formula & symmetry & case & theory & remark & result & experimental value \\
\hline
SnSiGe2 & Cm & - & GFN1-xTB (tight binding) & - & v$_{t}$ (polycrystal) 2.137 km/s; Debye temperature (elastic) 239.8 K & - \\
HfMoAs$_{2}$ & Imm2 & (010)-oriented surface, film 5.3 angstroms in thickness & DFT-PBEsol & - & average DOS within approximately ±0.2 eV of the Fermi level 0.831 states/eV per atom & - \\
Al$_{4}$GeO$_{8}$ & C2/m & point defect Cd$_{Al}$ (6-fold site), 1 out of 8 & DFT-PBE & - & theoretical largest eigenvalue gap in the neighborhood of the Fermi level 2.985 eV; theoretical energy separation between the highest filled and lowest empty states 0.000 eV & - \\
Hf$_{3}$ZrC$_{3}$N & R3m & point defect B$_{C}$ (site 3 of 3), 1 out of 12 & DFT-PBEsol & - & substitution energy E$_{sub}$ 1.16 eV & - \\
Fe & Fm$\bar{3}$m & (001)-oriented surface, film 15.3 angstroms in thickness & DFT-PBEsol & doubtful & mean nearest-neighbor separation 2.360 angstrom; separation of the film's two opposite outermost atomic planes 13.46 angstrom; minimum interatomic distance 2.327 angstrom & - \\
4H-SnS$_{2}$ & P6$_{3}$mc & point defect Va$_{S}$ (q = 0) (site 1 of 2), simulation box of 24 atoms & HSE06@PBE & - & theoretical largest eigenvalue gap in the neighborhood of the Fermi level 1.090 eV; theoretical energy separation between the highest filled and lowest empty states 1.090 eV & undoped SnS2 (4-layer polytype, P63mc): band gap = 2.22 eV (optical absorption) \\
AlIn$_{2}$Ga$_{3}$As$_{6}$ & P31m & - & HSE06+D4 & doubtful: it includes the strain energy of another functional's geometry & mixing energy relative to InGaAs$_{2}$ and AlGaAs$_{2}$ in the P3m1 structure -5.157 meV atom⁻¹ & - \\
HfTiN$_{2}$ & P4/mmm & point defect Ta$_{Hf}$, 1 out of 8 & DFT-PBEsol & - & unit-cell parameter a 3.087 angstrom; lattice constant c 4.357 angstrom; ⟨d⟩ from the doped site to its 6 NNs 2.177 angstrom; relative change in mean atomic volume -0.602 % & - \\
PbSnSTe & Pmmn & (100)-oriented surface, film 8.7 angstroms in thickness & DFT (LDA) & doubtful: it includes the strain energy of another functional's geometry & surface formation energy 0.38 J/m2 & - \\
NbWS2Se2 & Pm & - & SCAN & - & average DOS within approximately ±0.4 eV of the Fermi level 0.433 states/eV per atom & - \\
wurtzite InN & P63mc & (10-10) surface, 15.3 Å film & DFT (LDA) & - & ionization energy 5.34 eV & - \\
TiSi & Cmmm & (100)-oriented surface, film 7.3 angstroms in thickness & DFT-PBE & - & surface formation energy 1.55 J/m2 & - \\
spinel-type Fe$_{2}$AlO$_{4}$ & - & point defect Pb$_{Al}$, 1 out of 4 & DFT-PBEsol & doubtful & average DOS within approximately ±0.4 eV of the Fermi level 0.552 states/eV per atom & - \\
In$_{2}$GaAlO$_{6}$ & P$\bar{6}$m2 & point defect Sn$_{In}$, 1 out of 6 & DFT-PBE & - & substitution energy E$_{sub}$ 0.95 eV & - \\
rutile-type NiF$_{2}$ & - & point defect H$_{i}$ (q = 0), simulation box of 24 atoms & SCAN & doubtful & total spin magnetic moment of the cell 0.379 μ_B; largest on-site spin moment 1.716 μ_B & - \\
Ti$_{3}$Pb & P6$_{3}$/mmc & (0001)-oriented surface, film 4.7 angstroms in thickness & DFT-PBE & - & average DOS within approximately ±0.2 eV of the Fermi level 1.959 states/eV per atom & - \\